First-principles data

r2SCAN+SOC run on Ga3PdSr3 [P-1], H_{i}^{0}, 28-atom cell finished: DOS near EF (about ±0.4 eV) = 0.640 states/eV per atom
hybrid DFT (HSE06) run on InCu2Ag2 [R-3m] (remark: doubtful: it includes the strain energy of another functional's geometry) finished: formation energy = 0.1 eV per atom
DFT (r2SCAN) run on SnGe5Te6 [Pm], Te_{i}^{0}, 24-atom cell finished: maximum atomic displacement in the host lattice = 2.599 Å
DFT (PBEsol) run on ReZnF6 [R-3], (11-20) face, 12.9 Å film finished: ionization potential = 5.6 eV
DFT (LDA) run on B11 AgTi [P4/nmm], Sb_{Ti}, 1 in 16 (remark: doubtful: it includes the strain energy of another functional's geometry) finished: substitution energy E_sub = -0.3 eV
r2SCAN+rVV10 run on PbGeI4 [C2/m], 2D slab, 2 layers finished: average nearest-neighbour interatomic distance = 3.060 Å, thickness excluding van der Waals radii = 10.71 Å, average layer-to-layer distance = 7.002 Å
DFT (PBEsol) run on Al4Ni2PtIr [Cm], Cu_{Ni} (next to 8 Al, 4 Ir, 1 Ni and 1 Pt), 1 in 8 finished: DOS near EF (about ±0.4 eV) = 0.413 states/eV per atom
hybrid DFT (HSE06) run on In2BiSbTe4 [P2/m], neutral Bi vacancy, 32-atom cell, from the pure elements (remark: doubtful: it includes the strain energy of another functional's geometry) finished: formation energy = 0.5 eV
DFT (PBEsol) run on pyrochlore Sc2Si2O7 [Fd-3m] (remark: doubtful: two programs disagree under PBEsol) finished: absorption index k at 193 nm = 1.005
DFT (PBEsol) run on Al2Cu3Pt2 [R3m], V_{Cu}^{0} (next to 6 Al and 6 Cu), 28-atom cell, from the pure elements finished: formation energy = 1.1 eV
hybrid DFT (HSE06) run on BaYCuSe3 [P21/m], (010) surface, 8.2 Å film finished: ionization potential = 5.3 eV
DFT (r2SCAN) run on CoScCs2Br6 [P-3m1], (10-10) face, 13.1 Å film finished: total magnetic moment per atom = 0.2 μB/atom
DFT (PBEsol) run on CdPb4S5 [I4] finished: average electron effective mass = 0.20 m_0
DFT (r2SCAN) run on MoMg3O6 [R3], V_{Mg}^{0} (site 3 of 3), 70-atom cell, from the pure elements finished: formation energy = 8.7 eV
BLYP+D3 run on silver thioarsenate (Ag3AsS4) [Pmn2_1], (100) face, 11.6 Å film (remark: doubtful: it includes the strain energy of another functional's geometry) finished: E_surf = 0.7 J m⁻²
hybrid DFT (HSE06) run on ordered Ga0.75Al0.25As [P3m1], N_{As} (site 6 of 8), 1 in 24 (remark: doubtful: it includes the strain energy of another functional's geometry) finished: substitution energy E_sub = 1.0 eV
PBEsol0 run on wurtzite cadmium telluride [P6_3mc], Se_{Cd}, 1 in 18 finished: calculated max. energy gap near EF = 2.245 eV, calculated HOMO-LUMO energy gap ΔEHL = 2.245 eV [lab value: CdTe (P63mc): band gap = 1.47 eV (film, UV-Vis absorption)]
LDA+U run on V2WO6 [P4_2/mnm], (001) face, 17.2 Å film (remark: doubtful: the cells may differ in a second way, such as a distortion that only some of them made, so their differences needn't come from the stated change) finished: vacuum work function = 4.2 eV
DFT (r2SCAN) run on ordered InP0.625As0.375 [P3m1], V_{As}^{0} (site 2 of 3), 48-atom cell finished: average outward movement of the atoms coordinating the defect site = -0.273 Å, maximum atomic displacement in the host lattice = 0.423 Å
DFT (LDA) run on MgCdS2 [Cm], (010) surface, 8.1 Å film finished: E_vac − E_CBM = 3.8 eV
DFT (PBEsol) run on MoNb3CN2 [Immm] finished: Debye characteristic temperature from elastic data = 659.9 K
DFT (r2SCAN) run on ordered In0.6Al0.4P [C2/m], (010) face, 3.7 Å film finished: ionization potential = 4.9 eV
DFT (r2SCAN) run on La3AlO [Pm-3m], neutral Al vacancy, 40-atom cell finished: DOS near EF (about ±0.4 eV) = 0.705 states/eV per atom
hybrid DFT (HSE06) run on ordered In0.125Ga0.625Al0.25As [R3m], In_{Ga}^{0} (site 3 of 5), 48-atom cell finished: calculated max. energy gap near EF = 1.064 eV, calculated HOMO-LUMO energy gap ΔEHL = 1.064 eV